Computed values

[DFT-PBE] As5GaIn4 (space group #44), (1 0 0) facet, 6.5 Å slab: calculated bandgap = 0.5 eV [lab value: In0.8Ga0.2As (alloy, zinc blende, F-43m): band gap = 0.51 eV (film, 300 K, photoluminescence)]